Simulation summary

With MS1, we obtain for a Cl dopant on an I site in ZrIBr₂ in Amm2 (sublattice concentration 1/8) (remark: doubtful: it includes the strain energy of another functional's geometry) a substitution energy of -0.98 eV.

Calculations on Nb₂WMo₄ in R3m with r²SCAN yield a density of electronic states g(E) within roughly 0.4 eV on either side of the Fermi level of 0.483 states/eV per atom.

Calculations on a N dopant on an O site in palladium(II) oxide chloride (Pd₂OCl₂) in I4₁/amd (doped with 25% nitrogen) with r²SCAN yield a total spin magnetic moment of the cell of 0.986 μ_B and a maximum site-projected spin moment of 0.113 μ_B.

With SevenNet-0 (machine-learned potential), we obtain for Au₇Cd₂Ga₂ in C2/m a highest Gamma-point phonon wavenumber of the calculated cell of 148.6 1/cm.

Calculations on Ca2SiSe4 in Cmmm with r²SCAN yield a volume per atom of 27.2 Å3/atom.

With MS0, we obtain for a neutral W interstitial in WTi2SnS8 in C2/m (36-atom cell) a density of electronic states g(E) within roughly 0.4 eV on either side of the Fermi level of 0.297 states/eV per atom.

With GGA-PBEsol, we obtain for KIrS₂ in R3̄m a heat of formation of -0.78 eV per atom.

Calculations on a Re dopant on a Cu site in Cu3Au-type PtCu₃ (sublattice concentration 1/24) with BEEF-vdW (remark: doubtful: it includes the strain energy of another functional's geometry) yield a substitution energy of 1.38 eV.

Calculations on an isolated sheet of Zr₃VS₈ in R3̄m (1-layer-thick film) with HSE06+D3(BJ) (remark: doubtful: it includes the strain energy of another functional's geometry) yield a heat of formation of -1.49 eV per atom.

Calculations on Cu₃NiTe₂Se₂ in Cmm2 with r²SCAN yield an average distance between Se and its 4 nearest neighbours of 2.357 Å.

With r²SCAN, we obtain for neutral antisite Sn on the Si sublattice (site 2 of 3) in Sn₂Si₃ in I4̄m2 (30-atom simulation cell, Si-rich chemical potentials) an energy of formation of -0.38 eV.

With GGA-PBEsol, we obtain for the (112̄0) face of sodium bisulfide (NaHS) in R3m (film 11.1 angstroms in thickness) an electron affinity of 2.31 eV.

Calculations on V substituting for Ca in scheelite-type CaMoO4 in I41/a (1 in 8) with optB88-vdW yield a total spin magnetic moment of the cell of 3 μ_B and a maximum site-projected spin moment of 2.508 μ_B.

Calculations on an IrCo₂NiGa₄(101̄0) slab in R3̄m (film 5.9 angstroms in thickness) with GGA-PBEsol yield a surface energy γ of 1.82 J m⁻².

Calculations on a MgPb₂S₂Se(112̄0) slab in P3m1 (film 10.1 angstroms in thickness) with HSE06 yield an ionisation energy of 4.95 eV.

With MACE-MPA-0 (machine-learned potential), we obtain for ZrV₇C₄S₄ in C2/m (dopants on nearby sites) a pair association energy (negative favors association) of -0.201 eV.

With HSE06, we obtain for a Te dopant on a Zr site in t-zirconium oxide (sublattice concentration 1/8) (remark: doubtful: it includes the strain energy of another functional's geometry) a substitution energy of 9.09 eV.

With r²SCAN, we obtain for B1 indium(III) nitride a unit cell dimension a of 4.662 Å.

With LDA (VWN), we obtain for Co₃CuO in Pm3̄m a density of electronic states g(E) within roughly 0.4 eV on either side of the Fermi level of 1.109 states/eV per atom, a spin polarization near the Fermi level of -72.08 % and a maximum site-projected spin moment of 1.228 μ_B.

Calculations on La₂Pt₈Cu₂Al₃Ga in Pm with r²SCAN yield a density of electronic states g(E) within roughly 0.4 eV on either side of the Fermi level of 0.393 states/eV per atom and a formation energy referenced to the R3̄m phases of LaPt₄CuAl₂ and LaPt₄CuGa₂ of -0.794 meV atom⁻¹.

Calculations on an isolated sheet of NiTa₂Se₆ in C2/m (1-layer-thick film) with r²SCAN+D3(BJ) yield a work function φ of 5.24 eV.

Calculations on a CoNi₂InSb(112̄0) slab in P6̄m2 (film 4.1 angstroms in thickness) with GGA-PBEsol yield a density of electronic states g(E) within roughly 0.2 eV on either side of the Fermi level of 1.075 states/eV per atom.

Calculations on a Br dopant on a S site (next to 1 Ag, 1 Cd and 2 In) in AgCd₂InS₄ in Cm (sublattice concentration 1/16) with PET-MAD-S 1.6 (machine-learned potential) yield a substitution energy of 0.33 eV.

Calculations on a neutral Ti vacancy (site 2 of 3) in ZrTi3Pt4Si4 in Pm (24-atom cell, from the pure elements) with r²SCAN yield an energy of formation of 3.12 eV.

In experiments on PVO4 (Cmcm), the ordered moment is 0.8 μB (for V, at 2 K, by neutron diffraction, on a powder). With GGA-PBEsol, we obtain for CrVO4-type PVO4 in Cmcm (remark: not the ground state) a density of electronic states g(E) within roughly 0.4 eV on either side of the Fermi level of 0.454 states/eV per atom, a spin polarization near the Fermi level of 99.97 % and a maximum site-projected spin moment of 1.603 μ_B.

With r²SCAN+D3(BJ), we obtain for a CaBiO₂I(100) slab in I4mm (film 6.0 angstroms in thickness) a surface energy γ of 1.00 J m⁻².

With r²SCAN, we obtain for a Ge dopant on a Sb site (4-fold site) in Ru₉Zn₇Sb₈ in Fm3̄m (sublattice concentration 1/8) a unit cell dimension a of 11.85 Å, an average distance from the dopant site to its 4 nearest neighbors of 2.538 Å and a change in cell volume per atom of -1.474 %.

With HSE06, we obtain for a VMo₆(0001) slab in R3̄m (film 12.6 angstroms in thickness) a computed bandgap of 0.00 eV.

With LDA, we obtain for a neutral interstitial O atom in ScHfPd₄Ga₂ in P6̄m2 (32-atom cell, μi = μi(pure element)) (remark: doubtful: it includes the strain energy of another functional's geometry) an energy of formation of -3.60 eV.

Calculations on a neutral Ge vacancy (3-fold site) in germanium monoselenide (GeSe) in Cm (30 atoms/cell) with r²SCAN yield a mean outward relaxation of the nearest neighbours around the defect of 0.032 Å and a displacement d_max of the most displaced host atom of 0.875 Å.

With optB88-vdW, we obtain for a sheet of Y2CBr2 in R-3m (2 layers) (remark: doubtful) a directionally averaged hole effective mass (harmonic mean) of 0.731 m_0.

With GGA-PBEsol, we obtain for an In dopant on a Zn site in Ba₃Pd₄Zn₄ in I4̄2m (sublattice concentration 1/12) a substitution energy of -0.24 eV.